Computed values

When K2Mg2SbBi (P4mm) is calculated with r²SCAN (remark: without LO-TO splitting), the highest-frequency Γ mode without LO–TO splitting is 261 cm-1.
When SnCN2 (P63/mmc) is calculated with GGA-PBEsol, the c33 is 126.0 GPa, the c44 is 17.99 GPa, the νH is 0.365, the aggregate compressional wave velocity VP is 4.601 km s⁻¹, the S-wave velocity of the polycrystalline material is 2.119 km s⁻¹ and the elastic-constant Debye temperature TD is 281.5 K.
We ran r²SCAN on Fr2KYBr6 (Fm-3m) (remark: doubtful) and found that its mh* (harmonic average over directions) is 1.846 m_0.
We ran r²SCAN on Zn2SnGeN4 (I-4) (under uniaxial strain of +1% in the [001] direction) (remark: without LO-TO splitting) and found that its highest-frequency Γ mode without LO–TO splitting is 718 cm-1.
When InGa3P2Sb2 (Pm) is calculated with r²SCAN, the cell volume per atom is 25.6 A^3/atom.
We ran SOGGA on Y3Ag2AuCu3In3 (Imm2) and found that its formation energy is -0.42 eV per atom.
When Sc4RuIr3 (Im-3m) is calculated with r²SCAN, the aggregate compressional wave velocity VP is 5.187 km s⁻¹, the S-wave velocity of the polycrystalline material is 2.828 km s⁻¹ and the elastic-constant Debye temperature TD is 368.6 K.
We ran optB88-vdW on LiBa2CuO4 (P4/mmm) and found that its c44 is 52.78 GPa, its highest zone-center phonon frequency of the computed cell is 501.3 cm-1, its νH is 0.306, its aggregate compressional wave velocity VP is 5.068 km s⁻¹, its S-wave velocity of the polycrystalline material is 2.680 km s⁻¹ and its elastic-constant Debye temperature TD is 356.9 K.
We ran PET-OMat-S (machine-learned potential) on SrCa2Tl2As4 (C2/m) and found that its bulk modulus K is 32 GPa.
When La2O3 (R-3) is calculated with GGA-PBEsol, the calculated smallest direct gap is 3.766 eV. In experiments on La2O3 (C-form, Ia-3), the optical gap is 5.6 eV (film, onset of strong absorption, UV absorption edge).
When full-Heusler MnRh2Sn is calculated with optPBE-vdW, the density of states within about 0.2 eV of the Fermi energy is 0.536 states/eV per atom, the avg. Fermi velocity vF is 4.030 10⁵ m/s, the spin polarisation of the electronic states near the Fermi level is 2.66 % and the highest spin moment of any atom is 3.782 μ_B.
When LaIn2Ge2 (P-3m1) is calculated with HSE, the formation energy is -0.42 eV per atom.
When Hg4ZnSe2Te3 (Imm2) (shear strain of +3% between the [001] and [010] directions) is calculated with GGA-PBEsol, the strain energy Es is 1.877 meV per atom and the tangential stress is 0.650 GPa.
When TiMo5Al2C4 (P3m1) is calculated with mBEEF (remark: doubtful: it includes the strain energy of another functional's geometry), the formation energy is -0.14 eV per atom.
We ran r²SCAN on Tl2Au2Se3S (Amm2) (+2.4% uniaxial strain along [010], other dimensions held) and found that its density of states within about 0.2 eV of the Fermi energy is 0.035 states/eV per atom, its strain energy Es is 1.641 meV per atom and its uniaxial tensile stress (negative in compression) is 0.804 GPa.
We ran r²SCAN on Cu2AgAl3S6 (C2) and found that its cell volume per atom is 19.2 A^3/atom.
When double perovskite Sr2AlTaO6 (Fm-3m) is calculated with LDA, the calculated smallest direct gap is 3.568 eV.
We ran r²SCAN+SOC on ZrV2Ga4 (I4/mmm) and found that its cell volume per atom is 15.2 A^3/atom.
We ran rev-vdW-DF2 on V2Pt (Fmmm) and found that its density of states within about 0.2 eV of the Fermi energy is 1.212 states/eV per atom and its avg. Fermi velocity vF is 2.781 10⁵ m/s.
When Ti3O (R-3c) is calculated with r²SCAN, the mass density is 4.877 g cm⁻³, the mean nearest-neighbour distance is 2.065 Å, the a-axis length is 5.132 Å, the lattice parameter c is 14.29 Å and the average bond length from Ti to its 2 closest atoms is 2.065 Å.
We ran PET-OMAD-S (machine-learned potential) on CdZnSc4O8 (F-43m) and found that its polycrystalline shear modulus in the Voigt-Reuss-Hill approximation is 60.47 GPa, its isotropic Young's modulus in the Voigt–Reuss–Hill (VRH) scheme is 160.2 GPa, its c11 is 210.7 GPa, its c12 is 123.0 GPa, its c44 is 74.99 GPa and its νH is 0.325.
We ran MACE-MPA-0 (machine-learned potential) on FeCoSi2 (P4/mmm) (remark: without LO-TO splitting) and found that its highest-frequency Γ mode without LO–TO splitting is 409 cm-1.
When RbYIn2Cl6 (R3) is calculated with GGA-PBEsol, the elastic-constant Debye temperature TD is 101.5 K.
We ran HSE on In3P2As (C2/m) and found that its calculated smallest direct gap is 1.188 eV.
When ZrTiN2 (R-3m) is calculated with r²SCAN+D3(BJ)-ATM, the density of states within about 0.2 eV of the Fermi energy is 0.389 states/eV per atom, the avg. Fermi velocity vF is 6.797 10⁵ m/s, the isotropically averaged Drude plasma energy is 7.481 eV, the Drude plasma frequency for light polarized in the basal plane is 7.364 eV, the c-axis Drude plasma frequency is 7.708 eV and the directionally averaged resistivity–mean free path product is 7.017 10⁻¹⁶ Ω m².
When Hf5Si (R32) is calculated with HSE, the cell volume per atom is 20.9 A^3/atom.
We ran HSE on SrPdP (P63/mmc) and found that its formation energy is -1.11 eV per atom.
When RuNi2Cu (P-6m2) (biaxially strained by -0.5% in the (11-20) plane) is calculated with r²SCAN+rVV10, the cell volume per atom is 11.5 A^3/atom.
When AlB2-type ScB2 (under uniaxial strain of +1.5% in the [0001] direction) is calculated with OFR2, the cell volume per atom is 10.2 A^3/atom. When unstrained ScB2 (P6/mmm) is measured, the volume is 10.08 Å³/atom (diffraction).
We ran GGA-PBEsol on FeSi-type RuSi (P213) (remark: without LO-TO splitting) and found that its highest-frequency Γ mode without LO–TO splitting is 446 cm-1.
We ran rev-vdW-DF2 on BaPtInSn2 (Imm2) (biaxially strained by -0.8% in the (001) plane) and found that its density of states within about 0.2 eV of the Fermi energy is 0.420 states/eV per atom, its strain energy Es is 0.835 meV per atom and its average in-plane stress (tensile positive) is -0.623 GPa.
When LaScInN3 (Imm2) is calculated with HSE, the formation energy is -0.99 eV per atom.